First-principles data

compound, space group, case, method, remark, result, experiment
alpha-Ca, -, -, GGA-PBEsol, -, unit-cell edge length a 5.455 Å, "a = 5.56 Å (fcc, X-ray diffraction)"
B1-phase Al0.67Sc0.33N with La occupying 16.7% of cation sites, -, "stress-free, one quasi-random Al24Sc16La8N48 cell", r2SCAN+rVV10, not checked against measurements, cell parameter a 4.511 Å, -
polar orthorhombic (Pca21) HfO2, -, (101) film at +2% biaxial strain, r2SCAN+rVV10, not checked against measurements, cell parameter a 5.242 Å; unit-cell edge b 5.119 Å; lattice parameter c 5.053 Å, -
layered hexagonal (held flat) AlN with Yb on 25% of the cation sites, -, "stress-free, one quasi-random Al36Yb12N48 cell", LDA, not checked against measurements, cell parameter a 3.421 Å; lattice parameter c 4.351 Å, -
rutile-structured TiO2 with Ti-site co-substitution of 1 In and 1 P per 8-f.u. supercell, -, "lowest arrangement found, stress-free, space group Cm, the ideal rutile cell's axes a ≤ b", LDA, not checked against measurements, "lattice parameter along the a axis 4.575 Å; cell parameter along the b axis 4.575 Å; c 2.927 Å; unit-cell volume per formula unit (V/Z) 30.61 Å³; largest deviation of α, β or γ from 90° 1.9 °", -
"Lu- and Nb-codoped o-HfO2 (Pca2₁), Lu at 3.12% and Nb at 3.12% of the cation sublattice", -, "stress-free, one quasi-random Hf30LuNbO64 cell", GGA-PBEsol, not checked against measurements, cell parameter a 5.231 Å; unit-cell edge b 5.019 Å; lattice parameter c 5.045 Å, -
LiPd2Sn, Fm-3m, -, r²SCAN, the lattice has imaginary phonons at 295 K in one or more functionals, unit-cell edge length a 6.2938 Å, "a = 6.264 Å (Heusler L21, 300 K, powder XRD)"
"Mg/Zr co-doped zinc-blende GaN (12.5% Mg and 12.5% Zr, as fractions of cation sites)", -, "stress-free, one quasi-random Ga36Mg6Zr6N48 cell", GGA-PBEsol, not checked against measurements, cell parameter a 4.583 Å, -
a random fcc Cu0.5Au0.5 alloy, -, -, r²SCAN, -, "cell length a 3.889 Å; ⟨r_Au-Au⟩, mean bond length 2.845 Å; average Au-Cu nearest-neighbor distance 2.740 Å; ⟨r_Cu-Cu⟩, mean bond length 2.690 Å", -
B1-phase AlN with Gd occupying 8.33% of cation sites, -, "stress-free, one quasi-random Al44Gd4N48 cell", r2SCAN+rVV10, not checked against measurements, cell parameter a 4.148 Å, -
layered hexagonal (held flat) AlN with Mg on 2.08% of the cation sites and O on 2.08% of the anion sites, -, "stress-free, one quasi-random Al47MgN47O cell", LDA, not checked against measurements, cell parameter a 3.279 Å; lattice parameter c 4.108 Å, -
cubic Al1 Li2 Rh1, "F-43m, no. 216", -, RPBE, -, unit-cell edge length a 6.057 Å, a = 6.011 Å (diffraction)
rutile-structured TiO2 with 2 aluminum substituted for titanium and 1 missing oxygen atom per 8 formula units, -, "lowest arrangement found, (100) film at -2% biaxial strain, space group P1, the ideal rutile cell's axes", r2SCAN+rVV10, not checked against measurements, "lattice parameter along the a axis 4.642 Å; cell parameter along the b axis 4.444 Å; c 2.895 Å; unit-cell volume per formula unit (V/Z) 29.84 Å³; largest deviation of α, β or γ from 90° 1.6 °", -
La2B3Cl, P-6m2, -, r²SCAN, -, unit-cell edge length a 7.816 Å; c 8.242 Å, -
rutile TiO2 with 3 Te for Ti in 8 formula units, -, "one quasi-random cell, stress-free, space group C2, the ideal rutile cell's axes a ≤ b", GGA-PBEsol, not checked against measurements, "lattice parameter along the a axis 4.855 Å; cell parameter along the b axis 4.855 Å; c 3.102 Å; unit-cell volume per formula unit (V/Z) 36.47 Å³; largest deviation of α, β or γ from 90° 3.7 °", -
"cation–anion codoped Pca2₁ HfO2 (Al on 12.5% of cation sites, F on 6.25% of anion sites)", -, "stress-free, one quasi-random Hf28Al4O60F4 cell", r²SCAN, not checked against measurements; a more distorted form of the stress-free polar phase is lower, cell parameter a 5.281 Å; unit-cell edge b 4.980 Å; lattice parameter c 5.050 Å, -
"Pca2_1 ZrO2:V with 12.5% V and 3.12% charge-compensating vacancies, both on the cation sublattice", -, "stress-free, one quasi-random Zr27V4O64 cell", GGA-PBEsol, not checked against measurements, cell parameter a 5.298 Å; unit-cell edge b 5.009 Å; lattice parameter c 5.070 Å, -
tetragonal B2 Os1 Ta2, "P4/mnc, no. 128", -, r²SCAN, -, unit-cell edge length a 5.880 Å; c 6.861 Å, -
Ni2Si, Pnma, -, GGA-PBEsol, -, unit-cell edge length a 4.9138 Å; unit-cell edge length b 3.6998 Å; c 7.0074 Å, "a = 7.061, b = 4.992, c = 3.741 Å (orthorhombic Co2Si-type, 300 K, Pbnm setting, powder x-ray diffraction, on the paper's own axes)"
"polar orthorhombic (Pca21) ZrO2 with La on 6.25% of the cation sites, Ga on 6.25% of the cation sites and compensating vacancies on 3.12% of the O sites", -, "stress-free, one quasi-random Zr28La2Ga2O62 cell", HSE, not checked against measurements; the polar phase is strongly distorted, cell parameter a 5.286 Å; unit-cell edge b 5.089 Å; lattice parameter c 5.123 Å, -
anatase TiO2 with 4 interstitial H and 1 Ti vacancy in 8 formula units, -, "lowest arrangement found, stress-free, space group P1, the ideal anatase cell's axes a ≤ b", GGA-PBEsol, not checked against measurements, "lattice parameter along the a axis 3.724 Å; cell parameter along the b axis 3.804 Å; c 9.697 Å; unit-cell volume per formula unit (V/Z) 34.33 Å³; largest deviation of α, β or γ from 90° 0.5 °", -
cubic (B1) Zn0.67Mg0.33O with 4.17% Na on the cation sublattice and 2.08% compensating vacancies on the O sublattice, -, "stress-free, one quasi-random Zn30Mg16Na2O47 cell", GGA-PBEsol, not checked against measurements, cell parameter a 4.258 Å, -
"wurtzite AlN with Sc on 33.3% of the cation sites, with the dopants filling whole columns along c", -, "stress-free, Al32Sc16N48 cell", HSE, -, cell parameter a 3.261 Å; lattice parameter c 5.006 Å, -
perovskite SrTiO3 with 1 W for Ti and 1 Sr vacancy in 4 formula units, -, "lowest arrangement found, stress-free, space group P1, pseudocubic axes a ≤ b ≤ c", r2SCAN+rVV10, not checked against measurements, "lattice parameter along the a axis 3.854 Å; cell parameter along the b axis 3.873 Å; c 3.934 Å; unit-cell volume per formula unit (V/Z) 58.73 Å³; mean octahedron–anion–octahedron bond angle 169.6 °; largest deviation of α, β or γ from 90° 0.2 °", -
perovskite (BaTiO3)_8 containing 6 substitutional Hf at Ti positions, -, "one quasi-random cell, stress-free, space group P4mm, pseudocubic axes a ≤ b ≤ c", GGA-PBEsol, not checked against measurements; its symmetry isn't settled, lattice parameter along the a axis 4.108 Å; cell parameter along the b axis 4.108 Å; c 4.149 Å; unit-cell volume per formula unit (V/Z) 70.01 Å³; mean octahedron–anion–octahedron bond angle 177.8 °, -
wurtzite ZnO co-doped with Li (4.17% of cation sites) and B (4.17% of cation sites), -, "stress-free, one quasi-random Zn44Li2B2O48 cell", r2SCAN+rVV10, not checked against measurements, cell parameter a 3.188 Å; lattice parameter c 5.141 Å, -
La-doped rutile TiO2 with 1 La replacing Ti and 1 interstitial Li per 8 formula units, -, "lowest arrangement found, stress-free, space group P1, the ideal rutile cell's axes a ≤ b", LDA, not checked against measurements; the rutile cell is partly reconstructed, "lattice parameter along the a axis 4.849 Å; cell parameter along the b axis 4.940 Å; c 2.988 Å; unit-cell volume per formula unit (V/Z) 35.38 Å³; largest deviation of α, β or γ from 90° 8.6 °", -
L10 MgIn, -, -, GGA-PBEsol, -, unit-cell edge length a 3.2166 Å; c 4.343 Å, "a = 3.239, c = 4.392 Å (diffraction)"
Mg3Pd, P63cm, -, r²SCAN, -, unit-cell edge length a 7.952 Å; c 8.405 Å, "a = 7.987, c = 8.422 Å (293 K, diffraction)"
orthorhombic Ge1 Hf1 Mo1, "Pnma, no. 62", axes b < a < c, r²SCAN, -, unit-cell edge length a 6.976 Å; unit-cell edge length b 3.533 Å; c 8.313 Å, -
"Hf0.5Zr0.5O2:Sr (Pca2₁, 3.12% cation-site substitution, 1.56% of O sites vacant for charge balance)", -, "(111) film at +3% biaxial strain, one quasi-random Zr16Hf15SrO63 cell", r2SCAN+rVV10, not checked against measurements, cell parameter a 5.326 Å; unit-cell edge b 5.112 Å; lattice parameter c 5.135 Å, -
blue gold (AuIn2), -, -, GGA-PBEsol, -, unit-cell edge length a 6.539 Å, a = 6.5 Å (C1 (fluorite or antifluorite type))